Simulation summary

C₁₂H₁₀P₂Te₂ (P1), under an applied pressure of 4 GPa by LDA → calculated E_gap 0.29 eV
SiGe (P-6m2), ε_biax = +1.5% in the (10-10) plane, all other strains zero by GGA-PBEsol → calculated E_gap 0.23 eV; vs expt.: Si0.5Ge0.5 (alloy, amorphous): optical gap 1.45 eV (film, hydrogenated a-Si,Ge:H, about 50 at.% Ge, glow discharge, Tauc plot)
HgMg4S5 (I-4), +4.5% uniaxial strain along [110], other dimensions held by PBEsol+D3 → calculated E_gap 2.21 eV
Nb₆NiAg (Pm-3) by LDA → calculated E_gap 0.00 eV
MgGa2GeO6 (R-3) by DD-RSH-CAM → calculated E_gap 7.05 eV
Pb₃SeTe₂ (Pmmn) by vdW-DF-C09 → calculated E_gap 0.53 eV
Sc₂PSe (Pmmn), (001)-plane biaxial strain: -0.75% by HSE12 → calculated E_gap 0.00 eV
Ru2Sn3Pb (Fmm2) by HSE12 → calculated E_gap 0.00 eV
Ti₂I₅Br (Amm2), (001)-plane biaxial strain: +2% by HSE06+D3 → calculated E_gap 1.58 eV
UIrSi (Pnma) by r²SCAN → calculated E_gap 0.00 eV
elemental bismuth (I4/mmm) by PBEsol+SOC → calculated E_gap 0.00 eV; vs expt.: Bi (phase not stated): band gap 0.8 eV (monolayer, planar honeycomb bonded to SiC(0001), topologically nontrivial gap)
C₂₂H₁₉NOSe (P1) by HSE06+D3(BJ) → calculated E_gap 3.10 eV
Ag₂ZnGeSe₄ (Pmn2₁) by GW (G0W0@r²SCAN) → calculated E_gap 0.92 eV
In₃BP₄ (Imm2) by TASK → calculated E_gap 0.20 eV
Ir₃Au₅ (P4/mmm) by PBEsol+SOC → calculated E_gap 0.00 eV
PbSbSe₂I (C2/m) by GGA-PBEsol → calculated E_gap 0.69 eV
C₂HCl₅ (Pnma) by LC-ωPBE → calculated E_gap 12.41 eV
alpha-Ga4GeO8 (C2/m), +3% uniaxial strain along [010] by N12 → calculated E_gap 2.37 eV
Sc₂TiPd (P4/mmm), keeping the Sc₂ZrPd lattice by MS0 → calculated E_gap 0.00 eV
elemental silicon-III, uniaxial strain ∥ [110]: +3% by GGA-PBEsol → calculated E_gap 0.00 eV; vs expt.: unstrained Si (Ia-3): band gap 0.03 eV (far-infrared transmission)
stannic sulfide (P2₁/c) by SOGGA → calculated E_gap 1.98 eV; vs expt.: SnS2 (CdI2 type, P-3m1): band gap 2.22 eV (single crystal, 300 K, indirect, allowed transitions, optical absorption)
LaIr₂Ga₂ (P4/nmm) by HSEsol → calculated E_gap 0.00 eV
UIrGa₅ (P4/mmm) by HSE → calculated E_gap 0.00 eV
WMoNi₂ (P4/mmm), keeping the WMoRu₂ lattice by HSE12s → calculated E_gap 0.00 eV
Rb2Cu2STe (Amm2), -1.5% uniaxial strain along [010] by DD-RSH-CAM → calculated E_gap 3.40 eV
Pb₂AlBiO₆ (I4/m) by r²SCAN → calculated E_gap 0.83 eV
Ca5In4Al (P4/mmm), on the lattice of Ca5Mg4Al by HSE → calculated E_gap 0.00 eV
FeCo₈ (I4/mmm), ε = +2% along [110], all other strain components zero by r²SCAN → calculated E_gap 0.00 eV
Ta₂Cr (I4/mmm), uniaxial strain ∥ [110]: +0.5% by HSE → calculated E_gap 0.00 eV
HgCdTe₂ (R3m) by rVV10 → calculated E_gap 0.00 eV
CsCl-type CsBr (Pm-3m), -0.8% biaxial strain in the (110) plane by evGW0@r²SCAN → calculated E_gap 7.31 eV; vs expt.: unstrained CsBr (CsCl type, Pm-3m): band gap 7.3 eV (mostly low-temperature values)
Mg₂AlSi₂ (Immm), uniaxial strain ∥ [010]: -0.8% by r²SCAN → calculated E_gap 0.00 eV